First-principles data

1. CuGaAl in P4/nmm: DFT-PBEsol volume 15.6 Å³/atom
2. Rb2IBrF2 in Cmcm: DFT-HSE06 volume 29.5 Å³/atom
3. In2TeS in Pmn21: DFT-r2SCAN (remark: doubtful: it relaxed to a cell whose proportions differ from the given one's by over 8%) volume 30.1 Å³/atom
4. Pt3Ni4 in R-3m: DFT-PBEsol volume 12.7 Å³/atom
5. HfZr5Fe8In2 in C2/m: DFT-HSE06 volume 15.3 Å³/atom
6. CdZn2Se3 in Cc: r²SCAN+D4 volume 24.3 Å³/atom
7. Cu2GeSe3 in Cmc21: DFT-PBEsol volume 21.2 Å³/atom [measured: Cu2GeSe3 (Cc): volume = 21.48 Å³/atom (293 K, diffraction)]
8. Sr2SCl2 in C2/m: r²SCAN+D3(BJ) volume 29.7 Å³/atom
9. Ni7RhPd2 in C2: MACE-MPA-0 (machine-learned potential) volume 12.3 Å³/atom
10. La2Sc2Sb2P in I4/mmm: DFT-PBEsol volume 26.9 Å³/atom
11. Zn2NF in Fddd: MS1 volume 11.3 Å³/atom
12. La6InSn2 in P-62m: DFT-PBEsol volume 32.0 Å³/atom
13. CdHg2Se3 in Cc: SevenNet-l3i5+D3(BJ) (machine-learned potential) volume 29.4 Å³/atom
14. NaCu3ZrTe2S2 in Cmm2: DFT-PBEsol volume 22.6 Å³/atom
15. Sr4Li3AgTe4F4 in I-42m: DFT-HSE06 volume 22.3 Å³/atom
16. CdHgZn2TeSe3 in Pm: GAM volume 30.1 Å³/atom